{"compound": "VCuRb2S4", "space_group": "Fddd, No. 70", "method": "r²SCAN+rVV10", "atomic volume [Å³ per atom]": 25.8, "measured": "volume 26.55 Å³/atom (293 K, diffraction)"}
{"compound": "Si5O4N4", "space_group": "Pmn2_1, No. 31", "method": "r²SCAN", "heat of formation [eV per atom]": -2.06}
{"compound": "HfY13Ge7Se7", "space_group": "P-1, No. 2", "method": "HSE06", "heat of formation [eV per atom]": -1.55}
{"compound": "GaTlO2", "space_group": "R-3m, No. 166", "method": "r²SCAN", "magnetic moment per atom [Bohr magnetons per atom]": 0.00}
{"compound": "alpha-AlLiO2", "space_group": "R-3m, No. 166", "method": "an optimally tuned hybrid (PBE-based)", "calculated lowest direct band gap minus fundamental band gap from the optimally tuned hybrid [eV]": 0.10, "optimally tuned αSR [%]": 35.5, "second central moment of the Wannier function used in the tuning procedure [Å²]": 0.85}
{"compound": "Ga2RuMg", "space_group": "Fm-3m, No. 225", "method": "r²SCAN", "heat of formation [eV per atom]": -0.15}
{"compound": "Ca13Pb2Ti15Tc2O48", "space_group": "P1", "method": "HSE06", "calculated band gap [eV]": 1.44}
{"compound": "ScLu3O6", "space_group": "R-3, No. 148", "method": "r²SCAN", "magnetic moment per atom [Bohr magnetons per atom]": 0.00}
{"compound": "Sn14RhMg8BiO40", "space_group": "Pm, No. 6", "method": "r²SCAN", "atomic volume [Å³ per atom]": 13.0}
{"compound": "TaGeAs", "space_group": "P4/nmm, No. 129", "method": "LDA", "magnetic moment per atom [Bohr magnetons per atom]": 0.00}
{"compound": "ZnNi2Ge", "space_group": "Fm-3m, No. 225", "method": "OFR2", "crystallographic density Dx [g cm⁻³]": 9.08, "N(EF) [per eV per atom]": 0.46}
{"compound": "Mg5Ta4O15", "space_group": "P1", "method": "r²SCAN", "crystallographic density Dx [g cm⁻³]": 6.64, "formation energy ΔEcp relative to the most competing phases [meV/atom]": 81, "cohesive energy (E_coh) [eV per atom]": 6.49}